Simulation summary

Task: estimate the revPBE result for L12 Pt3In [#221] (-1.6% biaxial strain in the (111) plane) (remark: doubtful: it includes the strain energy of another functional's geometry).
Answer: strain energy Es 31.87 meV/atom

Q: What does r2SCAN give for Al3PAsSb [#156] (+1.5% shear strain between [0001] and [11-20])?
A: The strain energy Es is 0.614 meV/atom and the τ is 0.543 GPa.

Q: What does PBE give for zinc-blende InP [F-43m] (+1% biaxial strain in the (001) plane)?
A: The atomic volume is 26.7 Å³ per atom.
In the lab, unstrained InP (F-43m) shows a volume of 25.03 Å³/atom (diffraction).

Q: What does revPBE give for HfPtSi [F-43m]?
A: The calculated band gap Eg is 1.28 eV.

Task: estimate the PBEsol result for MnFeAs [#129].
Answer: near-Fermi-level density of states (DOS, window half-width ≈ 0.4 eV) 0.772 states/eV per atom and maximum local spin moment 2.962 Bohr magnetons
Experiment gives it an ordered moment of 3.6 μB (tetragonal, for Mn, 290 K).

Task: estimate the MACE-MPA-0+D3(BJ) (machine-learned potential) result for calcium chloride [#166].
Answer: atomic volume 26.9 Å³ per atom
Measurements on CaCl2 (Pnnm) find a volume of 28.09 Å³/atom (diffraction).

Q: What does LDA give for Ti3Ta3Al2C4 [#164]?
A: The atomic volume is 12.5 Å³ per atom.

Q: What does vdW-DF-C09 give for Ta3VO8 [#65]?
A: The near-Fermi-level density of states (DOS, window half-width ≈ 0.4 eV) is 0.402 states/eV per atom, the spin polarization near the Fermi level is 24.23 % and the maximum local spin moment is 2.218 Bohr magnetons.

Q: What does PBEsol give for hcp tantalum [#194]?
A: The atomic volume is 18.1 Å³ per atom.
Measurements on Ta (P-421m) find a volume of 18.44 Å³/atom (295 K, diffraction).

Task: estimate the LDA result for AgAlSSe [#9].
Answer: electron effective mass m* 0.17 m_e

Q: What does PBE+D3(BJ) give for H2Sb2TiO6 [#164] (remark: doubtful)?
A: The electron effective mass m* is 0.56 m_e.

Task: estimate the LDA result for YInGa2O6 [#146].
Answer: calculated band gap Eg 2.52 eV

Task: estimate the PW91 result for NaLiTiCoO4 [#8] (+3% shear strain between [001] and [010]).
Answer: maximum local spin moment 2.517 Bohr magnetons

Q: What does HSE06@PBE give for GaAl2N3 [#164] (+2.4% biaxial strain in the (0001) plane)?
A: The calculated band gap Eg is 2.87 eV.
In the lab, GaAl2N3 (alloy, P63mc) shows a band gap of 4.87 eV (film, optical transmittance and reflectance).

Q: What does MACE-MPA-0 (machine-learned potential) give for ScHfCu2 [#123] (remark: without LO-TO splitting)?
A: The top zone-centre optical mode is 163 cm^-1.

Task: estimate the WC result for γ-titanium aluminide.
Answer: atomic volume 15.9 Å³ per atom

Q: What does PBE+D3(BJ) give for ordered AlTe0.25Se0.5S0.25 [#156] (+0.8% uniaxial strain along [1-100])?
A: The atomic volume is 25.3 Å³ per atom.

Q: What does PBE give for manganese telluride [#216] (at 3 GPa)?
A: The near-Fermi-level density of states (DOS, window half-width ≈ 0.2 eV) is 0.554 states/eV per atom, the average Fermi velocity is 2.253 10⁵ m/s, the spin polarization near the Fermi level is -46.27 % and the maximum local spin moment is 4.245 Bohr magnetons.
Measurements on MnTe (NiAs type, P63/mmc) at ambient pressure find an ordered moment of 5 μB (for Mn).

Q: What does LDA give for an ultrathin sheet of antimony telluride (+1.5% biaxial strain in its plane)?
A: The strain energy Es is 3.579 meV/atom and the mean normal membrane stress (tension positive) is 1.204 N/m.

Q: What does PBEsol give for ordered Ta0.5Nb0.5N [#44] (-3% biaxial strain in the (001) plane)?
A: The a-axis lattice constant is 2.799 angstrom, the lattice parameter b is 2.799 angstrom, the c-axis length is 10.37 angstrom, the volumetric mass density is 12.34 g/cm^3, the average nearest-neighbor distance ⟨dNN⟩ is 2.159 angstrom and the minimum first-shell distance around Nb is 2.162 angstrom.

Q: What does PBE give for Lu2Mn21C6 [#225]?
A: The a-axis lattice constant is 10.62 angstrom.

Q: What does r2SCAN give for GeSc2Se2Te2 [I-4m2] (+2.25% uniaxial strain along [100])?
A: The atomic volume is 27.1 Å³ per atom.

Task: estimate the PBEsol result for AlBN2 [#160] (+1% biaxial strain in the (0001) plane) (remark: doubtful).
Answer: hole effective mass (harmonic mean over directions) 0.675 m_e

Q: What does PBEsol give for ordered In0.5Ga0.5P [#31] (+2% uniaxial strain along [100], other dimensions held)?
A: The hole effective mass (harmonic mean over directions) is 0.165 m_e, the strain energy Es is 3.504 meV/atom and the applied uniaxial stress (σ > 0 for tension) is 2.546 GPa.

Q: What does Stillinger-Weber (force field) give for wurtzite zinc selenide (+1% biaxial strain in the (0001) plane)?
A: The strain energy Es is 1.574 meV/atom and the average in-plane normal stress (+ tensile, − compressive) is 1.132 GPa.

Q: What does PET-MAD-S 1.6 (machine-learned potential) give for an ultrathin sheet of BiSbSeTe2 (+1% biaxial strain in its plane)?
A: The strain energy Es is 1.361 meV/atom and the mean normal membrane stress (tension positive) is 0.675 N/m.

Task: estimate the PBEsol result for ordered Hf0.5Zr0.5O2 [#88].
Answer: ΔE relative to Pc 36.12 meV/atom

Task: estimate the HSE06@PBE result for wurtzite gallium arsenide [#186].
Answer: calculated band gap Eg 1.21 eV
Experiment gives GaAs (sphalerite, F-43m) a band gap of 1.42 eV (298 K).

Q: What does PBE+U give for an ultrathin sheet of Cr4S3OBr4 (remark: doubtful)?
A: The electron affinity (EA) is 5.29 eV.

Task: estimate the PBE+D3(BJ) result for LaIn6 [#125] (remark: doubtful: it includes the strain energy of another functional's geometry).
Answer: E_f -0.25 eV per atom

Q: What does PET-MAD-S 1.6 (machine-learned potential) give for MgZn2S2Se [#156]?
A: The elastic constant C44 is 22.38 GPa.

Q: What does PBEsol give for In4Ga3BN8 [#6] (remark: doubtful: it includes the strain energy of another functional's geometry)?
A: The E_f is -0.36 eV per atom.